DFT results

Formula & Symmetry & System & Functional & Remark & Result & measured \\
\hline
NbSnS2Se2 & P-6m2 & at 1 GPa & HSE06+D3(BJ) & - & atomic volume 20.2 Å³/atom & - \\
MnCd$_3$O$_4$ & Pmmm, #47 & - & HSEsol & not the ground state & atomic volume 12.2 Å³/atom & - \\
Y3BiO7 & Cmcm & - & DFT-PBEsol & - & incompressibility 155 GPa & - \\
KRbI$_2$O$_6$ & Pm, #6 & - & mBEEF & - & harmonic average of the effective mass of holes over crystal directions 0.722 m0 & - \\
BaCdPt2Ga & I-4m2 & - & SevenNet-l3i5 (machine-learned potential) & without LO-TO splitting & highest-frequency Γ mode without LO–TO splitting 145 1/cm & - \\
AuCd2AlS4 & I-42m & - & DFT-PBEsol & doubtful & one-third of the trace of the high-frequency dielectric tensor 7.372; mean long-wavelength refractive index 2.715 & - \\
Mg2SiO4 & Cmc21 & +2.4% biaxial strain in the (001) plane & DFT (r2SCAN) & - & computed band gap 5.28 eV & unstrained Mg2SiO4 (Pnma): optical gap = 8.4 eV (optical absorption and reflectivity) \\
Lu5TlWO12 & P1 & - & HSE12+SOC & - & computed minimum direct band gap 4.536 eV & - \\